BaBOF3 (P21/c): theory against experiment

Volume
- calculated, r2SCAN: 12.96 Å³/atom
- calculated, rev-vdW-DF2: 12.97 Å³/atom
- experiment: 12.93 Å³/atom (296 K, diffraction)